A Cu_{Sn} center in SnGe₆Se₃Te₄ (space group Cm) (1 out of 4) was studied in optB88-vdW, where its calculated largest gap near EF equals 0.314 eV and its calculated E_LUMO − E_HOMO equals 0.000 eV.
Within HSE06 hybrid DFT, the (10-10) surface of Zr3PtPd2Al3 (space group P-62m) (6.0 Å film) (remark: doubtful: it includes the strain energy of another functional's geometry) is found to have a surface energy γ of 2.01 J/m².
a (101)-oriented Sr₃Ga₂O₆ surface (space group I4/mmm) (7.6 Å thin film) was studied in HSE06 hybrid DFT, where its electron affinity (EA) equals 2.75 eV.
Within HSE06 hybrid DFT, a V_{Ta}× center (site 1 of 3) in HfTa₅W₆ (space group C2/m) (24-atom supercell) is found to have an electronic density of states near the Fermi level (within about 0.4 eV) of 0.793 states/eV per atom.
RbK₂TiCl₆ (space group R-3) was studied in r2SCAN meta-GGA, where its net spin moment equals 0.10 μB per atom.
The (010) surface of GaAl4PAs4 (space group Imm2) (10.0 Å film) was studied in DFT (PBEsol), where its electron affinity (EA) equals 4.54 eV.
Within r2SCAN meta-GGA, a (10-11)-oriented Ti₂Pt₃Zn₂ surface (space group R-3m) (11.2 Å thin film) is found to have a surface energy γ of 1.88 J/m².
A (110)-oriented slab of Cs₂TlMnCl₆ (film thickness ~8 Å, plane indexed on the ordered lattice, Br replacing the outermost Cl atoms) was studied in DFT-LDA, where its electronic density of states near the Fermi level (within about 0.2 eV) equals 0.375 states/eV per atom, its spin polarization near the Fermi level equals 100 % and its largest atomic spin magnetic moment equals 3.694 μ_B.
a (11-20)-oriented Zr₃NbN₄ surface (space group R-3m) (6.4 Å thin film) was studied in optB88-vdW, where its electronic density of states near the Fermi level (within about 0.2 eV) equals 0.527 states/eV per atom.
A Ta_{Cr} center in CrAuSe₄ (space group P2/m) (1 out of 4) was studied in SOGGA11-X, where its calculated E_LUMO − E_HOMO equals 0.000 eV, its total magnetization of the cell equals 3 μ_B and its largest atomic spin magnetic moment equals 3.169 μ_B.
HfTiPd₄Al₂ (space group P-6m2) was studied in DFT (PBEsol), where its electronic density of states near the Fermi level (within about 0.2 eV) equals 0.650 states/eV per atom, its VRH shear modulus G equals 50.15 GPa, its Hill-averaged Young's modulus equals 136.7 GPa, its elastic constant C11 equals 254.4 GPa, its elastic constant C12 equals 131.2 GPa and its elastic constant C13 equals 112.9 GPa.
Within r2SCAN meta-GGA, Sc₃CuZn₃Si₂ (space group P-62m) is found to have a R at 589 nm of 53.15 %, a n(589 nm) of 4.176, an extinction coefficient at 589 nm of 2.977, a n(193 nm) of 1.406 and an extinction coefficient at 193 nm of 2.430.
OsRh₄ (space group C2/m) was studied in SevenNet-0 (machine-learned potential), where its average volume per atom equals 14.4 Å³/atom.
Within HSE06 hybrid DFT, a (001)-oriented Ta₅Nb₆Pd surface (space group Immm) (20.6 Å thin film) is found to have a calculated bandgap of 0.00 eV.
Within DFT (PBEsol), a Cu_{Ga}× center in Pt₂CuGa₃ (space group R-3c) (24-atom supercell) is found to have an electronic density of states near the Fermi level (within about 0.4 eV) of 0.338 states/eV per atom.
When RbLaSe2 (R-3m) is measured, the volume is 33.60 Å³/atom (153 K, diffraction). RbLaSe₂ (space group R-3m) was studied in PET-OMat-S+D3(BJ) (machine-learned potential), where its average volume per atom equals 33.3 Å³/atom.